First-principles data

hexagonal IrSrO₃ (P6₃mc) by r2SCAN meta-GGA → volume per atom 14.0 Å³ per atom
CuPt₂, (0001) surface slab, thickness ≈ 13 Å, Pd substituted for the outermost Pt by r2SCAN meta-GGA → vacuum work function 5.20 eV
MgYAu4Zn2 (R-3m) by HSE06 hybrid DFT (remark: doubtful: it includes the strain energy of another functional's geometry) → E_f -0.54 eV atom⁻¹
RhTiSi, (100) surface slab, thickness ≈ 12 Å, Ta substituted for the outermost Ti by DFT (PBEsol) → average DOS within approximately ±0.2 eV of the Fermi level 0.665 states/eV per atom
hexagonal GaNaSi(11-20) surface (P6₃/mmc), 8.2 Å slab by r2SCAN+D3(BJ) → surface energy σ 1.08 J/m2
hexagonal Ni₃ZrGe₂(10-10) surface (P6₃/mmc), 6.8 Å slab by r2SCAN+rVV10 → average DOS within approximately ±0.2 eV of the Fermi level 0.627 states/eV per atom
orthorhombic CuV₉(010) surface (Cmmm), 5.9 Å slab by DFT (PBEsol) → calculated energy gap 0.00 eV
monoclinic Sr₂P₂O₇ (C2/m) by SevenNet-0+D3(BJ) (machine-learned potential) → volume per atom 14.8 Å³ per atom [expt.: Sr2P2O7 (Pna21): volume 14.42 Å³/atom (diffraction)]